Simulation summary

ordered Zr4Al0.5In0.5 in P4/m by r2SCAN-L → volume per atom 22 A^3/atom
ordered Ba0.75Sr0.25 in P-6m2 by SevenNet-0 (machine-learned potential) → volume per atom 62 A^3/atom
ordered SrZr0.5Ti0.5O3 in C2/m by r2SCAN+D3(BJ)-ATM → volume per atom 13 A^3/atom
EuGe2-type CaSi2 in P-3m1 by r²SCAN → volume per atom 21 A^3/atom [experiment: volume 22.25 Å³/atom (diffraction)]
GaAlP2 in P-4m2 by PET-OMAD-S (machine-learned potential) → volume per atom 20 A^3/atom
Pt5Sn in C2/m by r2SCAN-L → volume per atom 16 A^3/atom
Al2NP in Pmn21 by rMS-RPBEl → volume per atom 15 A^3/atom
Zr5Mo in C2/m by LDA → volume per atom 20 A^3/atom